| crystal | symmetry | system | observed | method | melting point [K] |
|---|---|---|---|---|---|
| cuprite (dicopper oxide) | - | P = 3 GPa | Cu2O (Pn-3m) at ambient pressure: melting point = 1503 K (under argon) | DFT-PBEsol | 1051 |
| stannite copper cadmium tin selenide | I$\bar{4}$2m | - | melting point = 1063 K | DFT-PBEsol | 736.2 |
| matlockite-type BaFCl | P4/nmm | - | melting point = 1278 K (thermal analysis) | DFT-r2SCAN | 1187 |
| wurtzite ZnTe | P63mc | - | ZnTe (sphalerite, F-43m): melting point = 1568 K | DFT-r2SCAN | 1401 |
| rock-salt LiBr | Fm-3m | at 1.5 GPa | LiBr (Fm-3m) at ambient pressure: melting point = 823 K | DFT-r2SCAN | 1061 |
| B20 AlPt | P2$_{1}$3 | P = 12 GPa | AlPt (P213) at ambient pressure: melting point = 1827 K | DFT-r2SCAN | 2222 |
| CoB (cobalt monoboride) | Pnma | P = 5 GPa | CoB (orthorhombic, Pnma) at ambient pressure: melting point = 1460 °C | DFT-r2SCAN | 1953 |
| rock-salt caesium chloride | - | - | melting point = 918 K (NaCl type) | DFT-r2SCAN | 821.0 |
| B1 calcia | - | - | melting point = 2927 °C (adopted intermediate of three solar-furnace measurements, uncertainty 50 K) | DFT-r2SCAN | 2960 |
| B1 rubidium chloride | - | - | melting point = 715 °C, or 988 K | DFT-r2SCAN | 899.8 |
| rock-salt lead(II) selenide | Fm$\bar{3}$m | P = 0.5 GPa | PbSe (clausthalite, Fm-3m) at ambient pressure: melting point = 1065 °C | DFT-PBEsol | 1327 |
| FeSi-type RuGe | - | P = 6 GPa | RuGe (P213) at ambient pressure: melting point = 1783 K (differential thermal analysis) | DFT-r2SCAN | 1843 |